Simulation summary

alpha-oxygen, external pressure of 6 GPa / BLYP+D3 / volume 12.6 Å³ per atom
γ-titanium aluminide / DFT-r2SCAN / density of states within about 0.4 eV of the Fermi level 0.812 states/eV per atom
L12 InAg$_3$, +1% uniaxial deformation along [111], cell otherwise fixed / LAK (remark: doubtful: the k-mesh, or the interpolation on it, may be too coarse) / energy relative to the unstrained cell 1.790 meV/atom / uniaxial stress, positive in tension 0.879 GPa
Hf2TiSe3Te3 (P3m1), at 1.5 GPa / N12-SX / calculated band gap 0.00 eV
HfZr3V4Sn4 (Amm2) / SevenNet-0 (machine-learned potential) (remark: doubtful: it relaxed to a cell whose proportions differ from the given one's by over 8%) / bulk modulus 84 GPa
aluminum antimonide (#216) / DFT-PBEsol (remark: without LO-TO splitting) / top optical phonon 311 cm⁻¹ [measured: highest zone-centre phonon 319 cm⁻¹ (infrared reststrahlen reflectivity)]
cadmium diarsenide (#98) / DFT-HSE06 / calculated band gap 0.92 eV [measured: band gap 1.0 eV (tetragonal)]
Ca2CuO3 (Immm) / CHGNet 0.3.0 (machine-learned potential) / lowest optical phonon at the zone centre (negative if imaginary) 127.2 cm⁻¹